Computed values

With GGA-PBEsol, we obtain for triiron nitride (Fe3N) in P6_322 (+2% biaxial strain in the (11-20) plane) a calculated E_gap of 0.00 eV. With HSE, we obtain for CdHgSeTe in R3m a calculated E_gap of 0.42 eV. With GGA-PBEsol, we obtain for WMo in Cmme (at 6 GPa) a calculated E_gap of 0.00 eV. Calculations on hexagonal germanium(IV) oxide with PBEsol0 yield a calculated E_gap of 5.74 eV. Measurements on it find a band gap of 6.6 eV (hexagonal, quartz type). With GGA-PBEsol, we obtain for MoVS4 in P-6m2 (+1.5% biaxial strain in the (0001) plane) a calculated E_gap of 0.00 eV. Calculations on LaScTa2O8 in P2 with GW (G0W0 from PBE) yield a calculated E_gap of 5.69 eV. With RPBE, we obtain for Y4AsO4Cl in P2/m (+1% uniaxial strain along [010]) a calculated E_gap of 1.15 eV. Calculations on Ba2ZrTiO6 in P4/mmm (+2% biaxial strain in the (110) plane) with GGA-PBEsol yield a calculated E_gap of 2.11 eV. When unstrained Ba2ZrTiO6 (alloy, Pm-3m) is measured, the band gap is 3.3 eV (diffuse reflectance). Calculations on tetragonal lanthanum orthovanadate (+3% biaxial strain in the (100) plane) with HSE yield a calculated E_gap of 4.35 eV. In experiments on LaVO4 (P21/c), the optical gap is 3.4 eV (roughly, from a Tauc plot that assumes an indirect gap, at room temperature, by diffuse reflectance, on a polycrystal). With LDA, we obtain for Ge2Sc2Te5 in P-3m1 a calculated E_gap of 0.69 eV. With HSE06@PBE, we obtain for Na2Zn2CSe in P4mm (+1.2% uniaxial strain along [001]) a calculated E_gap of 1.15 eV. Calculations on potassium zinc trifluoride fluoroperovskite with GW (G0W0 from PBE) yield a calculated E_gap of 7.03 eV.